C11H7ClN4O (P-1): theory against experiment

Volume
- calculated, r2SCAN+rVV10: 10.49 Å³/atom
- experiment: 10.91 Å³/atom (120 K, diffraction)